When Li5HF4 (space group R-3m) (+4.5% biaxial strain in the (0001) plane, other dimensions held) is calculated with PET-MAD-S 1.6+D3(BJ) (machine-learned potential), the E_strain is 15.68 meV atom⁻¹ and the mean biaxial stress (tension positive) is 6.508 GPa.
When Mg6Zn3HgS2Te8 (space group Cm) (biaxial ε∥ = -1%, (100) plane) is calculated with DFT-HSE06, the cell parameter a is 36.45 Å, the b lattice parameter is 4.359 Å, the cell parameter along the c axis is 7.550 Å, the crystallographic density Dx is 4.516 g/cm3, the average nearest-neighbor distance ⟨dNN⟩ is 2.636 Å and the minimum first-shell distance around Mg is 2.433 Å.
We ran DFT-HSE06 on Pd2CuSn4 (space group R-3m) (+3% biaxial strain in the (11-20) plane) and found that its density of states within about 0.2 eV of the Fermi energy is 0.300 states/eV per atom, its E_strain is 12.87 meV atom⁻¹ and its mean biaxial stress (tension positive) is 3.014 GPa.
When Mo2Ni (space group I4/mcm) (-0.8% biaxial strain in the (001) plane) is calculated with SOGGA, the density of states within about 0.2 eV of the Fermi energy is 1.034 states/eV per atom, the E_strain is 2.520 meV atom⁻¹ and the mean biaxial stress (tension positive) is -3.541 GPa.
When Al5Sb3As2 (space group C2) is calculated with MACE-MPA-0+D3(BJ) (machine-learned potential), the GH is 28.37 GPa, the VRH Young's modulus is 74.67 GPa, the isotropic Poisson ratio (VRH) is 0.316, the empirically estimated Vickers hardness is 4.284 GPa, the polycrystalline longitudinal sound velocity is 5.048 km/s and the polycrystalline shear wave velocity is 2.619 km/s.
We ran PET-MAD-S 1.6 (machine-learned potential) on LiYPo2 (space group R-3m) and found that its atomic volume is 30.6 A^3/atom.
We ran r2SCAN+D4 on C2H7N3O2 (space group P-1) (4 GPa) and found that its atomic volume is 6.8 A^3/atom. Experimentally, C2H7N3O2 (P-1) at ambient pressure has a volume of 7.98 Å³/atom (293 K, diffraction).
We ran PET-OMat-S (machine-learned potential) on MnAgIn2Te4 (space group I-42m) and found that its c44 is 14.18 GPa, its isotropic Poisson ratio (VRH) is 0.370, its polycrystalline longitudinal sound velocity is 2.863 km/s, its polycrystalline shear wave velocity is 1.300 km/s and its Debye temperature (elastic) is 133.1 K.
When Fe6Pt5Ni (space group Immm) is calculated with EAM (force field), the lowest ω_opt(Γ) (< 0 if imaginary) is 63.96 1/cm.
When IrCoRhAl4 (space group Amm2) (-1% biaxial strain in the (001) plane) is calculated with optB86b-vdW, the density of states within about 0.2 eV of the Fermi energy is 0.410 states/eV per atom.
When TeO2 (space group C2/c) (+3% shear strain between [100] and [010]) is calculated with r2SCAN+D3(BJ), the electron effective mass is 0.49 m_e.
When NbSSe (space group R3m) is calculated with SCAN+rVV10, the density of states within about 0.2 eV of the Fermi energy is 0.922 states/eV per atom.
When Cd2GeO4 (space group I4/mmm) (using the Pb2GeO4 cell parameters) is calculated with DFT-r2SCAN, the average nearest-neighbor distance ⟨dNN⟩ is 2.125 Å and the average of the 9 shortest interatomic distances from the Cd site is 2.693 Å.
We ran HSE06@PBE on GaAlN2 (space group Cm) (+0.75% biaxial strain in the (100) plane) and found that its theoretical smallest direct gap is 4.129 eV.
When Na2InGaTe4 (space group Amm2) is calculated with WC (remark: doubtful), the reciprocal of the direction-averaged inverse hole effective mass is 1.008 m_e.
When BaOsPtO6 (space group P-31c) is calculated with r2SCAN-L, the total magnetic moment per atom is 0.22 μB/atom.